Calculated properties

| crystal | symmetry | system | method | result | measured |
|---|---|---|---|---|---|
| trigonal Cu1 Fe2 Ge2 Mn1 | P3m1 | - | PBEsol | magnetic moment 0.9 μ_B/atom | - |
| alpha-Ga2O3 | R-3c | +2.4% uniaxial strain along [0001] | PBE | E(ε) − E(0) 4.788 meV atom⁻¹; σ (uniaxial, tension positive) 6.476 GPa | - |
| trigonal Pt1 S4 Sn1 | P-3m1 | +1% biaxial strain in the (0001) plane | HSE06 | theoretical band gap 1.1 eV | - |
| InGaO3 II | - | at 6 GPa | HSE06@PBE | theoretical band gap 3.4 eV | InGaO3 (β-Ga2O3 type, C2/m) at ambient pressure: band gap 3.3 eV (approximate) |
| LaPd2Ge2 | I4/mmm | -4.5% uniaxial strain along [001] | r²SCAN | average strain perpendicular to the loading direction 1.876 % | - |
| orthorhombic Br2 Pb1 | Cmce | -1% biaxial strain in the (001) plane | GW (G0W0 from PBE) | theoretical band gap 3.7 eV | unstrained Br2 Pb1 (Pnma): optical gap 3.97 eV (8 K, polarized reflectance) |
| VFeP2S6 | C2 | -1% biaxial strain in the (001) plane | rVV10 | magnetic moment 0.1 μ_B/atom | - |
| Al1 N1 | - | +1.2% biaxial strain in the (0001) plane | PBEsol | strain perpendicular to the (0001) plane -0.748 % | - |
| cubic Cs2 F6 Mo1 Na1 | Fm-3m | -2.4% biaxial strain in the (111) plane | PBEsol | largest local magnetic moment (spin contribution) 2.500 Bohr magnetons | - |
| Co5PdNi | Cm | +2% biaxial strain in the (001) plane | PBE | lattice constant a 8.597 Å; unit-cell edge length b 2.605 Å; cell parameter along the c axis 7.389 Å; theoretical density 9.251 g/cc; average nearest-neighbor distance 2.466 Å; shortest Pd nearest-neighbour distance 2.585 Å | - |
| orthorhombic Cd2 O4 Sn1 Zn1 | Amm2 | at 8 GPa | LDA | volume per atom 12 Å³/atom | - |
| wurtzite CdSe | P6_3mc | -0.8% biaxial strain in the (11-20) plane | PBEsol | E(ε) − E(0) 0.905 meV atom⁻¹; mean in-plane stress (negative in compression) -0.534 GPa | - |
| alpha-quartz SiO2 | P3_221 | - | PET-MAD-S 1.6+D3(BJ) (machine-learned potential) | volume per atom 12 Å³/atom | volume 12.55 Å³/atom (diffraction) |
| antiperovskite Sr3PbO | Pm-3m | - | PBEsol | Voigt–Reuss–Hill shear modulus 37.27 GPa; modulus of elasticity (Hill average) 88.22 GPa; elastic modulus C11 90.87 GPa; elastic modulus C12 24.23 GPa; elastic modulus C44 40.17 GPa; Poisson's ratio from the Hill-averaged bulk and shear moduli 0.183 | - |
| cubic F1 K1 | Fm-3m | +1.2% biaxial strain in the (111) plane | PBE | volume per atom 20 Å³/atom | unstrained F1 K1 (Fm-3m): volume 19.11 Å³/atom (diffraction) |
| orthorhombic C1 Hf4 N3 | Cmmm | +0.5% biaxial strain in the (001) plane | r²SCAN | theoretical band gap 0.0 eV | - |